DFT results

Formula & expt. & Theory & Curie transition temperature [K] & Mean-field critical temperature [K] & Asymptotic Curie temperature [K] & Spin wave (SW) bandwidth WSW [meV] & Spin-wave stiffness [meV Å²] & Exchange stiffness [pJ/m] \\
\hline
pyrochlore Sc₂Mn₂O₇ & Curie-Weiss temperature 77 K & r2SCAN+U & 51 & 88 & 88 & 22 & 20 & 0.44 \\